Computed values

orthorhombic Mg$_4$Al in Immm
functional: DFT-PBEsol
remark: without LO-TO splitting
highest Γ-point phonon frequency: 246 cm^-1

InAl2N3 in P3m1
functional: DFT (r2SCAN)
remark: without LO-TO splitting
highest Γ-point phonon frequency: 804 cm^-1

orthorhombic Cs$_2$VI$_3$F in Immm, uniaxial ε_[010] = +3%, ε$_⊥$ = 0
functional: PET-OMat-S (machine-learned potential)
remark: without LO-TO splitting
highest Γ-point phonon frequency: 266 cm^-1

orthorhombic Mn$_3$Mo in Immm, (001)-plane biaxial strain: -2.4%
functional: DFT (r2SCAN)
remark: doubtful; without LO-TO splitting
highest Γ-point phonon frequency: 295 cm^-1

orthorhombic W$_2$Ru$_3$Al$_3$ in Amm2
functional: DFT-PBEsol
remark: without LO-TO splitting
highest Γ-point phonon frequency: 402 cm^-1

trigonal ordered Hf$_{0.5}$Ti$_{0.5}$SeTe in P3m1
functional: rev-vdW-DF2
remark: without LO-TO splitting
highest Γ-point phonon frequency: 279 cm^-1

orthorhombic CaLaNi$_2$Si$_4$ in Amm2, under 6 GPa
functional: DFT-PBEsol
remark: without LO-TO splitting
highest Γ-point phonon frequency: 433 cm^-1

monoclinic Al$_4$N$_2$PAs in Pm
functional: PET-OMAD-S (machine-learned potential)
remark: without LO-TO splitting
highest Γ-point phonon frequency: 636 cm^-1

rhombohedral Al$_5$PBi$_2$Sb$_2$ in R3m
functional: MACE-MPA-0 (machine-learned potential)
remark: without LO-TO splitting
highest Γ-point phonon frequency: 383 cm^-1

Ti2VAg in P42/mmc
functional: PET-MAD-S 1.6 (machine-learned potential)
remark: without LO-TO splitting
highest Γ-point phonon frequency: 307 cm^-1

trigonal ordered Hf$_{0.5}$Ti$_{0.5}$S$_2$ in P$\bar{3}$m1
functional: rVV10
remark: without LO-TO splitting
highest Γ-point phonon frequency: 336 cm^-1

monoclinic Ni$_4$NbWAl$_6$ in C2/m, in the Ti$_4$NbWAl$_6$ lattice
functional: DFT (r2SCAN)
remark: without LO-TO splitting
highest Γ-point phonon frequency: 344 cm^-1

tetragonal ZrScInAl in I4/mmm
functional: DFT (r2SCAN)
remark: without LO-TO splitting
highest Γ-point phonon frequency: 303 cm^-1

Mg3TaN3 in Cmcm, -2% biaxial strain in the (100) plane
functional: DFT (r2SCAN)
remark: without LO-TO splitting
highest Γ-point phonon frequency: 856 cm^-1

BiSbSeTe2 in C2/m
functional: rVV10
remark: without LO-TO splitting
highest Γ-point phonon frequency: 156 cm^-1

tetragonal Cu$_2$GaPSe$_4$ in I$\bar{4}$2m, in the Cu$_2$GaAsSe$_4$ lattice
functional: DFT-PBEsol
remark: without LO-TO splitting
highest Γ-point phonon frequency: 238 cm^-1

MgSiO3 in Ibam, +2.25% shear strain between [001] and [010]
functional: hybrid DFT (HSE06)
remark: without LO-TO splitting
highest Γ-point phonon frequency: 1127 cm^-1
lab value: unstrained MgSiO3 (R-3): highest zone-centre phonon 802 cm⁻¹ (powder, 293 K, Raman spectroscopy)

trigonal InSiS$_3$ in P$\bar{3}$1m, (0001)-plane biaxial strain: +1%
functional: vdW-DF3-opt2
remark: without LO-TO splitting
highest Γ-point phonon frequency: 563 cm^-1

rhombohedral HgPb$_3$Se$_3$Te in R3m, under 4 GPa
functional: DFT (r2SCAN)
remark: without LO-TO splitting
highest Γ-point phonon frequency: 155 cm^-1

orthorhombic ordered Ga$_{0.5}$Al$_{0.5}$As$_{0.5}$Sb$_{0.5}$ in Pmc2$_1$, (100)-plane biaxial strain: +1%
functional: hybrid DFT (HSE06)
remark: without LO-TO splitting
highest Γ-point phonon frequency: 348 cm^-1

tetragonal Cd$_3$SSe$_2$ in I$\bar{4}$m2
functional: DFT (r2SCAN)
remark: without LO-TO splitting
highest Γ-point phonon frequency: 257 cm^-1

rhombohedral Sc$_3$In$_3$BN$_7$ in R3m
functional: DFT-PBEsol
remark: without LO-TO splitting
highest Γ-point phonon frequency: 657 cm^-1

tetragonal BaGe2PdSi in I4mm, +2% biaxial strain parallel to (100)
functional: DFT-PBEsol
remark: without LO-TO splitting
highest Γ-point phonon frequency: 276 cm^-1

tetragonal TiIrGeSi in P4mm
functional: PET-OMat-S (machine-learned potential)
remark: without LO-TO splitting
highest Γ-point phonon frequency: 360 cm^-1

orthorhombic TaNbAu$_3$ in Cmcm
functional: DFT-PBEsol
remark: without LO-TO splitting
highest Γ-point phonon frequency: 199 cm^-1

MgAu2Al in P4/mmm
functional: BEEF-vdW
remark: without LO-TO splitting
highest Γ-point phonon frequency: 251 cm^-1

rhombohedral GeSc$_2$Te$_4$ in R3m
functional: rVV10
remark: without LO-TO splitting
highest Γ-point phonon frequency: 234 cm^-1

monoclinic ordered Cd$_{0.5}$Zn$_{0.5}$Te$_{0.25}$S$_{0.75}$ in Cm
functional: DFT-PBEsol
remark: without LO-TO splitting
highest Γ-point phonon frequency: 303 cm^-1

CoPdAs in F-43m, on the lattice of RuPdAs
functional: SOGGA
remark: without LO-TO splitting
highest Γ-point phonon frequency: 216 cm^-1

Be2ZnSe2Te in I-4m2
functional: DFT (r2SCAN)
remark: without LO-TO splitting
highest Γ-point phonon frequency: 543 cm^-1

rhombohedral double perovskite Ba$_2$BiSbO$_6$, (0001)-plane biaxial strain: +1%
functional: DFT-PBEsol
remark: without LO-TO splitting
highest Γ-point phonon frequency: 643 cm^-1

cubic ordered Mg$_{0.75}$Hg$_{0.25}$S in P$\bar{4}$3m
functional: vdW-DF-cx
remark: without LO-TO splitting
highest Γ-point phonon frequency: 353 cm^-1